Calculated properties

According to DFT (PBEsol), wurtzite zinc oxide has a calculated minimum vertical band gap of 0.722 eV. As measured, it has a band gap of 3.2 eV (bulk). At the DFT (PBE) level, rhombohedral IGZO (space group R3m) shows a calculated minimum vertical band gap of 1.212 eV. Experimentally, InGaZnO4 (R-3m) has a band gap of 3.27 eV (powder, optical gap). At the PBE0 level, monoclinic YSc2N3 (space group C2/m) shows a calculated minimum vertical band gap of 2.400 eV. At the WC level, tetragonal Pb2SSe (space group P4/nmm) shows a calculated minimum vertical band gap of 0.270 eV. As measured, PbS0.5Se0.5 (alloy, Fm-3m) has a band gap of 0.33 eV (300 K). According to DFT (PBE), monoclinic Y2Sc3N5 (space group C2/m) (remark: doubtful: the gap is so narrow that the bands may be crossed or inverted) has a calculated minimum vertical band gap of 0.691 eV. According to DFT (PBEsol), a sheet of alpha-PbO (space group P4/nmm) (1 layer) has a calculated minimum vertical band gap of 2.649 eV. Measurements on bulk PbO (P4/nmm) find a smallest direct gap of 2.84 eV (300 K, optical absorption). At the B3LYP level, monoclinic Y2Sc3AlN6(0 1 0) surface (space group C2/m) (14.6-Å-thick slab) shows a calculated minimum vertical band gap of 1.836 eV. According to HSE06 hybrid DFT, rocksalt potassium chloride(0 0 1) surface (space group Fm-3m) (15.6-Å-thick slab) has a calculated minimum vertical band gap of 6.247 eV. In the lab, bulk KCl (rocksalt, Fm-3m) shows a band gap of 8.4 eV. At the PBE+D3 level, a sheet of HAlO2 (space group Cmc21) (3 layers) shows a calculated minimum vertical band gap of 4.492 eV. According to PBE+D3(BJ), monoclinic GeSiO4(0 0 1) surface (space group P21/c) (9.4-Å-thick slab) has a calculated minimum vertical band gap of 2.520 eV. At the HSE06@PBE level, a two-dimensional (2D) nanosheet of 3R-indium monoselenide (3 ML) shows a calculated minimum vertical band gap of 1.393 eV. In the lab, bulk InSe (rhombohedral, R3m) shows a smallest direct gap of 1.35 eV. According to HSE06@PBE, rhombohedral NaKCl2(11-20) surface (space group R-3m) (8.5-Å-thick slab) has a calculated minimum vertical band gap of 5.649 eV. According to HSE06@PBE, tetragonal BeCdSn2P4(1 0 0) surface (space group I-4) (11.3-Å-thick slab) has a calculated minimum vertical band gap of 1.494 eV. At the HSE06@PBE level, orthorhombic InGaAlAs3 (space group Imm2) shows a calculated minimum vertical band gap of 1.247 eV. According to DFT (PBE), orthorhombic tantala (space group Pmmn) has a calculated minimum vertical band gap of 2.919 eV. In experiments on Ta2O5 (Amm2), the band gap is 4.0 eV (powder, diffuse reflectance). At the rev-vdW-DF2 level, a two-dimensional (2D) nanosheet of 6R-lead(II) iodide (1-layer-thick film) shows a calculated minimum vertical band gap of 2.884 eV. When PbI2 (P63mc) is measured, the optical gap is 2.58 eV (nanostructure, 3 layers, 3 nm, 4 K, exciton photoluminescence peak wavelength). At the HSE06@PBE level, a two-dimensional (2D) nanosheet of orthorhombic boron nitride (space group Fmm2) (3 ML) shows a calculated minimum vertical band gap of 5.517 eV. In the lab, BN (hexagonal (h-BN), P63/mmc) shows a smallest direct gap of 6.4 eV (film, 300 K, photocurrent spectroscopy). At the DFT (PBEsol) level, monoclinic zirconium titanate(1 1 0) surface (space group C2/m) (3.7-Å-thick slab) shows a calculated minimum vertical band gap of 3.840 eV. Experiment gives bulk ZrTiO4 (alloy, Pbcn) a band gap of 3.65 eV (diffuse reflectance at room temperature). At the RPBE level, monoclinic PbZnS2(0 1 0) surface (space group Cm) (7.6-Å-thick slab) (remark: doubtful: the cells may differ in a second way, such as a distortion that only some of them made, so their differences needn't come from the stated change) shows a calculated minimum vertical band gap of 2.214 eV. According to HSE06@PBE, trigonal GaAl2Sb3(11-20) surface (space group P3m1) (8.8-Å-thick slab) has a calculated minimum vertical band gap of 1.693 eV. At the HSE06@PBE level, a two-dimensional (2D) nanosheet of monoclinic Ge3Si3P4As2 (space group Cm) (2 ML) shows a calculated minimum vertical band gap of 1.760 eV. At the DFT (PBE) level, half-Heusler ScAuSn (space group F-43m) shows a calculated minimum vertical band gap of 1.384 eV. At the rev-vdW-DF2 level, monoclinic V2TaAsS6 (space group Cm) (remark: doubtful: the gap is so narrow that the bands may be crossed or inverted) shows a calculated minimum vertical band gap of 0.150 eV. According to r2SCAN+D4, a sheet of In3TeSeS (space group Cm) (2 layers) has a calculated minimum vertical band gap of 1.473 eV. According to HSEsol, β-HfNBr (space group R-3m) has a calculated minimum vertical band gap of 3.457 eV. At the HSE06@PBE level, orthorhombic barium chloride(0 0 1) surface (14.0-Å-thick slab) shows a calculated minimum vertical band gap of 6.451 eV. According to HSE06 hybrid DFT, orthorhombic Hg2MgSTe2(1 0 0) surface (space group Imm2) (4.5-Å-thick slab) has a calculated minimum vertical band gap of 1.842 eV. At the PBE+D3(BJ) level, wurtzite zinc sulphide(11-20) surface (space group P63mc) (11.3-Å-thick slab) shows a calculated minimum vertical band gap of 2.625 eV. Experimentally, bulk ZnS (2H, P63mc) has a band gap of 3.91 eV (2 K, gap at Gamma). According to HSE06@PBE, a two-dimensional (2D) nanosheet of monoclinic Cd2ZnCl6 (space group C2/m) (2 ML) has a calculated minimum vertical band gap of 5.160 eV. At the HSE06@PBE level, rutile hafnia(1 0 0) surface (space group P42/mnm) (9.7-Å-thick slab) shows a calculated minimum vertical band gap of 5.992 eV. Experiment gives bulk HfO2 (monoclinic, P21/c) a smallest direct gap of 5.61 eV (powder, 300 K, diffuse reflectance). At the PBE0@PBE level, monoclinic Cd3HgZnTe5(0 1 0) surface (space group Cm) (4.5-Å-thick slab) shows a calculated minimum vertical band gap of 3.279 eV. According to PBE0+D3(BJ), monoclinic Hf2N2O(1 0 0) surface (space group C2/m) (4.4-Å-thick slab) has a calculated minimum vertical band gap of 3.714 eV.